DFT results

We ran r2SCAN on Bi(Au)⁰ in Au2Bi (space group Fd-3m) (24-atom simulation cell) and found that its mean outward shift of the defect site's first shell of neighbours is 0.077 Å and its largest shift of a host atom is 0.207 Å.
We ran PBE on LaLu5ScAlO12 (space group Cm) (remark: doubtful: it includes the strain energy of another functional's geometry) and found that its energy of mixing from LaLu5Al2O12 and LaLu5Sc2O12 in the Cm structure is 20.48 meV/atom.
When the (11-20) surface plane of NaNbO3 (sodium niobate) (space group R3c) (8.1 Å thick) is calculated with LDA, the mean distance to the nearest neighbour is 1.931 Å, the distance between the film's outermost nuclei is 8.835 Å and the shortest distance between two atoms is 1.730 Å.
We ran PBE on ordered Ge0.5Si0.5O2 (space group C222_1) and found that its volume is 15.3 Å³/atom.
When MoSeTe (space group R3m) is calculated with PBE+D3(BJ), the calculated band gap is 0.55 eV.
We ran PBE on the CoPdGeSi (001) surface (space group P2_1) (9.4 Å thick) and found that its density of states within about 0.2 eV of the Fermi level is 0.606 states/eV per atom.
When In(Mg) (site 2 of 2) in ordered Mg0.4Cd0.6Te (space group Cm) (1-in-6 replacement) is calculated with PET-MAD-S 1.6 (machine-learned potential), the substitution energy is 1.64 eV.
When Cu3TaSe2S2 (space group Cmm2) is calculated with PET-OMat-S+D3(BJ) (machine-learned potential), the energy of formation is -0.52 eV/atom.
When V(Pb)⁰ in Pb2TiNbO6 (space group P4/mmm) (30-atom simulation cell) is calculated with PBE (remark: doubtful: the average over energy may be far from the value at the Fermi level itself, and can even change the other way), the density of states within about 0.4 eV of the Fermi level is 0.134 states/eV per atom.
We ran PBE on TiNb5C3N3 (space group Cm) and found that its energy of formation is -0.91 eV/atom.
When In6Al5GaP10As2 (space group P1) is calculated with WC (remark: doubtful: it includes the strain energy of another functional's geometry), the energy of mixing from In3Ga3P5As and In3Al3P5As in the Cm structure is 0.588 meV/atom.
When Ag3Cu2AuIn2 (space group Pmm2) is calculated with PET-OMat-S (machine-learned potential), the energy of formation is 0.09 eV/atom.
When a sheet of Sc2Bi2As3I3 (space group C2/m) (1 layer) is calculated with LDA (remark: doubtful: it includes the strain energy of another functional's geometry), the energy of formation is -0.80 eV/atom.
When PbSiGe2 (space group P-4m2) is calculated with PBE, the density of states within about 0.4 eV of the Fermi level is 0.097 states/eV per atom.
We ran r2SCAN on InGaS3 (space group R3c) (remark: doubtful) and found that its mean electronic relative permittivity is 8.761 and its long-wavelength refractive index (mean over directions) is 2.960.
When ordered W0.5Mo0.5Te2 (space group Pmn2_1) is calculated with PET-OMat-S (machine-learned potential) (remark: doubtful: it includes the strain energy of another functional's geometry), the energy of formation is -0.15 eV/atom.
We ran SevenNet-l3i5 (machine-learned potential) on a neutral S-on-Se antisite (site 3 of 3) in Pt4S4Se3Te (space group P1) (24-atom cell, from the pure elements) (remark: doubtful: it includes the strain energy of another functional's geometry) and found that its defect formation energy is 0.06 eV.
We ran PBE on CaCdF4 (space group Pmmn) and found that its lowest optical phonon at the zone centre (negative if imaginary) is 83.49 cm⁻¹.
When InAlO3 (space group Cm) is calculated with vdW-DF-C09 (remark: doubtful), the hole mass (harmonic mean over directions) is 3.284 m_e.
When BiSbS3 (space group Cm) is calculated with PBE+D3(BJ), the calculated band gap is 0.36 eV.
When the ordered GaAs0.5Sb0.5 (010) surface (space group Pmc2_1) (21.9 Å thick) is calculated with PBE, the electron affinity is 4.40 eV.
We ran r2SCAN+D4 on In substituting for Cd (site 2 of 2) in MgCd3S4 (space group Amm2) (16.7% In) and found that its calculated widest gap near the Fermi level is 1.586 eV and its calculated gap between filled and empty levels is 0.000 eV.
When V(Mg)⁰ (site 2 of 2) in Mg2GeSiO6 (space group R3) (relative to the pure elements, supercell of 40 atoms) is calculated with PBE, the defect formation energy is 8.33 eV.
We ran HSEsol on the (010) surface of SiO2 (space group Pna21) (14.2 Å film) and found that its calculated smallest direct gap is 5.381 eV. Measurements on bulk SiO2 (P42/mnm) find an optical gap of 8.75 eV (single crystal, 290 K, optical absorption threshold).